DFT results

QSGW gives 3C-SiC (F-43m, no. 216) a calculated min. direct gap of 6.171 eV. In experiments on it, the smallest direct gap is 6.0 eV (3C, 298 K).

evGW0@PBEsol gives SnGaLiSe$_{4}$ (I-4, no. 82) a calculated min. direct gap of 2.727 eV.

HSE06 hybrid DFT predicts that MoTe2 (P-6m2) (at 2 GPa) has a calculated min. direct gap of 1.473 eV, a harmonic mean of the directional hole effective masses of 1.603 mₑ and a median energy of optical transitions of 3.723 eV. Experiment gives MoTe2 (P63/mmc) at ambient pressure a smallest direct gap of 1.03 eV (room-temperature photoluminescence).

HSE06 hybrid DFT gives OsNaCsO$_{4}$ (I-4, no. 82) (uniaxial [001] strain of +2%) a calculated min. direct gap of 2.459 eV, a strain energy E$_{s}$ of 0.690 meV per atom and a uniaxial stress (tension positive) of 0.350 GPa.

HSE06 hybrid DFT predicts that HfGa$_{2}$MgO$_{6}$ (R3, no. 146) (uniaxial [0001] strain of +1.5%) has a calculated min. direct gap of 5.358 eV, a strain energy E$_{s}$ of 1.746 meV per atom and a uniaxial stress (tension positive) of 3.615 GPa.

HSE03 predicts that C$_{5}$H$_{5}$NO$_{3}$S (P2$_{1}$/c, no. 14) has a calculated min. direct gap of 4.071 eV.

DFT-LDA predicts that MgSnPb$_{3}$Te$_{5}$ (R3m, no. 160) (uniaxial [11-20] strain of -1%) has a calculated min. direct gap of 0.624 eV.

r²SCAN+D4+SOC predicts that C10H10O4Te2 (P-1) has a calculated min. direct gap of 2.997 eV.

DFT (PBEsol) gives TiBaAs$_{2}$O$_{8}$ (P-3, no. 147) ((0001)-plane biaxial strain: +4.5%, cell clamped out of plane) a calculated min. direct gap of 2.778 eV.

DD-r²SCANH gives gahnite (Al$_{2}$ZnO$_{4}$) (uniaxial [110] strain of +1%) a calculated min. direct gap of 7.433 eV.

HSE06 hybrid DFT predicts that GaAgS$_{2}$ (P3m1, no. 156) (+3% strain along [11-20], no Poisson relaxation) has a calculated min. direct gap of 1.777 eV, a harmonic mean of the directional hole effective masses of 0.565 mₑ, a strain energy E$_{s}$ of 3.460 meV per atom and a uniaxial stress (tension positive) of 1.722 GPa. Measurements on unstrained GaAgS2 (chalcopyrite, I-42d) find a band gap of 2.55 eV.

HSE06 hybrid DFT gives Tl$_{2}$PtF$_{6}$ (P-3m1, no. 164) (uniaxial [1-100] strain of -3%) a calculated min. direct gap of 3.854 eV and a median energy of optical transitions of 8.518 eV.

r²SCAN0 predicts that C8H6BrN3O2 (P-1) (at 4 GPa) has a calculated min. direct gap of 4.696 eV.

r²SCAN50 predicts that CdClI (P21/m) has a calculated min. direct gap of 5.958 eV.

r2SCAN meta-GGA gives CoNaCs$_{2}$C$_{6}$N$_{6}$ (Fm-3m, no. 225) (biaxially strained by +3.6% in the (001) plane) a calculated min. direct gap of 4.686 eV.

HSE06 hybrid DFT predicts that KNa2Cl3 (P-3m1) has a calculated min. direct gap of 6.366 eV.

r²SCANh predicts that SeO2 (P1) has a calculated min. direct gap of 4.595 eV.

r2SCAN meta-GGA gives ordered RbGeP$_{0.5}$As$_{0.5}$ (P3m1, no. 156) a calculated min. direct gap of 0.642 eV.

HSE06 hybrid DFT gives Ba$_{2}$Si$_{3}$O$_{8}$ (P2$_{1}$, no. 4) ((001)-plane biaxial strain: +1.5%, cell clamped out of plane) a calculated min. direct gap of 6.170 eV.

PBE0 gives BaSrTl2I6 (R3) (+4.5% uniaxial strain along [0001], other dimensions held) a calculated min. direct gap of 5.000 eV and a median energy of optical transitions of 7.408 eV.

DD-RSH-CAM predicts that PbH$_{3}$BrClF (Pnma, no. 62) (pressure: 4 GPa) has a calculated min. direct gap of 4.567 eV.

TM gives LaPtSbO6 (P312) a calculated min. direct gap of 2.599 eV.

r²SCANh predicts that ZnSb2SeSCl2 (Cm) has a calculated min. direct gap of 2.115 eV and a median energy of optical transitions of 4.971 eV.

DFT-LDA gives ordered Ga$_{0.875}$Al$_{0.125}$Te$_{0.125}$Se$_{0.875}$ (P3m1, no. 156) a calculated min. direct gap of 0.540 eV.

LC-ωPBE gives WYN$_{3}$ (C2/m, no. 12) a calculated min. direct gap of 6.830 eV.

DFT-LDA predicts that C$_{5}$FeO$_{5}$ (C2/c, no. 15) (pressure: 8 GPa) has a calculated min. direct gap of 3.363 eV.

vdW-DF-cx predicts that LuLiTe$_{2}$ (R-3m, no. 166) has a calculated min. direct gap of 2.257 eV.

DD-RSH-CAM predicts that O2BrF (Cc) (at 3 GPa) has a calculated min. direct gap of 6.064 eV.

rMS-RPBEl gives Al$_{6}$Pb$_{4}$O$_{12}$Te (I-43m, no. 217) a calculated min. direct gap of 2.712 eV.

HSE06+D3 gives TeO3 (Ama2) a calculated min. direct gap of 2.680 eV and a harmonic mean of the directional hole effective masses of 2.348 mₑ.

DFT (PBEsol) predicts that Na$_{2}$Se$_{5}$ (C2/m, no. 12) ([001]–[010] shear strain: +1.5%) (remark: doubtful: the gap is so narrow that the bands may be crossed or inverted) has a calculated min. direct gap of 0.488 eV.

DFT (PBEsol) gives ZnBa$_{3}$P$_{2}$O (P4/mmm, no. 123) a calculated min. direct gap of 0.403 eV.